Computed values

## rhombohedral VMgH₆ [R3̄m]
r2SCAN results
net moment: 0.2 μB/atom

## tetragonal Ag₃Ni₄Co [P4mm], biaxially strained by +3% in the (100) plane, cell otherwise fixed
r2SCAN results
net moment: 0.6 μB/atom

## trigonal V₂ErRb₃O₈ [P3̄m1], (112̄0) biaxial strain, ε = -1.2%
r2SCAN results
remark: not the ground state
net moment: 0.2 μB/atom

## ZrFeCo4 [F-43m]
GAM results
net moment: 1.4 μB/atom

## cubic AgNi₇ [Fm3̄m], in the unit cell of Cu₇Ag
HSE12 results
remark: doubtful: the run may have ended in a false, metastable or unconverged electronic or spin state
net moment: 0.7 μB/atom

## MnFe3Co3Pt [Pmm2], +2.4% biaxial strain in the (010) plane, other dimensions held
PBEsol results
net moment: 2.0 μB/atom

## rhombohedral barium hexafluoroiridate(IV) [R3̄m], uniaxially strained by +3% along [112̄0]
AM05 results
net moment: 0.1 μB/atom

## tetrataenite (NiFe), uniaxially strained by +1.2% along [001]
PBEsol results
net moment: 1.6 μB/atom
lab value: unstrained Fe0.5Ni0.5 (alloy, Fm-3m): saturation moment per atom = 1.65 μB (magnetisation)

## rhombohedral AlRuLa₂O₆ [R3̄]
r2SCAN results
net moment: 0.1 μB/atom

## monoclinic MnScLi₂Se₄ [P2/m]
AM05 results
net moment: 0.5 μB/atom

## tetragonal Cu₃CoSc₄ [P4/mmm], (001) biaxial strain, ε = -1.2%
HSE06 results
remark: doubtful
net moment: 0.1 μB/atom

## orthorhombic MnHf₄ [Ibam], (001) biaxial strain, ε = +0.5%
BEEF-vdW results
net moment: 0.2 μB/atom